First-principles data

[r2SCAN] C14 Laves phase BaMg₂: slope of ω(P) for the highest-energy phonon = 15.9 cm-1/GPa, mode Grüneisen parameter γ(ω_max) = 1.63, minimum of −∂ln ω_i/∂ln V over modes with ω_i ≥ 50 cm-1 = 0.6, K_0 = 22 GPa
[r2SCAN] CsCl-type CoSi [Pm-3m]: slope of ω(P) for the highest-energy phonon = 3.3 cm-1/GPa, mode Grüneisen parameter γ(ω_max) = 2.51, minimum of −∂ln ω_i/∂ln V over modes with ω_i ≥ 50 cm-1 = 2.51, K_0 = 222 GPa [observed: CoSi (P213): bulk modulus = 207 GPa]